| compound | space group | functional | result | expt. |
|---|---|---|---|---|
| GaFe | Fd-3m | the learned potential PET-OMATPES, at its own relaxed structure and not DFT's | volume in a learned potential, at its own relaxed structure 12.93 Å³ per atom; formation energy in a learned potential, at its own relaxed structures 0.070 eV per atom; energy above rivals in a learned potential, at its own relaxed structures 191 meV per atom | GaFe (R-3m): volume 13.33 Å³/atom (diffraction) |
| Cu3PSe4 | Pmn21 | hybrid DFT (HSE06) | calculated band gap 1.08 eV | band gap 1.35 eV (optical band gap) |
| KMnC4Sb | Immm | DFT (r2SCAN) | bulk modulus 58 GPa | - |
| WMnSiS6 | P21/c | r2SCAN+rVV10 | calculated least direct gap 0.30 eV | - |